Calculated properties

## IrAg<sub>2</sub>CuAl<sub>4</sub> [P3m1], -0.8% uniaxial strain parallel to [11-20]
hybrid DFT (HSE06) results
cell volume per atom: 16 Å3/atom

## TiPtAu [I4mm]
DFT-PBEsol results
cell volume per atom: 16 Å3/atom

## BaAu2Ge2 [I4/mmm]
HISS+SOC results
cell volume per atom: 22 Å3/atom

## CdZn<sub>2</sub>In<sub>2</sub>O<sub>6</sub> [R3m], ε<sub>biax</sub> = +3% in the (11-20) plane
hybrid DFT (HSE06) results
cell volume per atom: 14 Å3/atom

## Ta<sub>2</sub>Li [P2<sub>1</sub>/m]
DFT (r2SCAN) results
cell volume per atom: 18 Å3/atom

## chalcopyrite CdGeP2 [I-42d]
rev-vdW-DF2 results
cell volume per atom: 23 Å3/atom
observed: volume 22.15 Å³/atom (diffraction)

## MgHg<sub>2</sub>Cl<sub>6</sub> [C2/m]
HSE06+D3(BJ) results
cell volume per atom: 24 Å3/atom

## RhPtAl<sub>2</sub> [Fm-3m]
mBEEF results
cell volume per atom: 14 Å3/atom

## KGaO2 [I-42d]
DFT (LDA) results
cell volume per atom: 15 Å3/atom
observed: KGaO2 (Pbca): volume 15.07 Å³/atom (diffraction)

## HfTaGaC [P-3m1], +1% biaxial strain in the (11-20) plane
r²SCAN+SOC results
cell volume per atom: 15 Å3/atom

## TiNbCN [P2<sub>1</sub>/m]
r²SCAN+D3(BJ)-ATM results
cell volume per atom: 10 Å3/atom

## delafossite ScCuO<sub>2</sub> [R-3m]
DFT-PBEsol results
cell volume per atom: 13 Å3/atom
observed: volume 12.75 Å³/atom (diffraction)

## Mn<sub>3</sub>HgS<sub>2</sub>Te<sub>2</sub> [P3m1]
hybrid DFT (HSE06) results
remark: not the ground state
cell volume per atom: 28 Å3/atom

## Lu<sub>2</sub>S<sub>2</sub>Se [Immm]
DFT-PBEsol results
cell volume per atom: 25 Å3/atom

## Pb<sub>2</sub>SnSSe<sub>2</sub> [P-3m1], ε<sub>biax</sub> = -1% in the (10-10) plane
DFT (r2SCAN) results
cell volume per atom: 27 Å3/atom

## Ru<sub>7</sub>Co [Fm-3m]
HISS results
cell volume per atom: 13 Å3/atom

## MgSc<sub>2</sub>C<sub>2</sub> [P-3m1]
PET-OMat-S (machine-learned potential) results
cell volume per atom: 14 Å3/atom

## SnZnSe<sub>2</sub> [Pmmn]
DFT (LDA) results
cell volume per atom: 25 Å3/atom

## LiCuS [P-6m2]
DFT (LDA) results
cell volume per atom: 15 Å3/atom

## ScInN2 [C2/m]
DFT-PBEsol results
cell volume per atom: 12 Å3/atom

## Mg<sub>2</sub>ZnCdS<sub>4</sub> [I-4]
MACE-MPA-0 (machine-learned potential) results
cell volume per atom: 23 Å3/atom

## ordered BeSe<sub>0.4</sub>Te<sub>0.6</sub> [I-4m2]
hybrid DFT (HSE06) results
cell volume per atom: 20 Å3/atom

## CsK<sub>2</sub>YNb<sub>2</sub>O<sub>8</sub> [P-3m1]
r²SCAN+D3(BJ) results
cell volume per atom: 18 Å3/atom

## GaAlBAs<sub>3</sub> [Imm2]
PBEsol+D3(BJ)-ATM results
cell volume per atom: 19 Å3/atom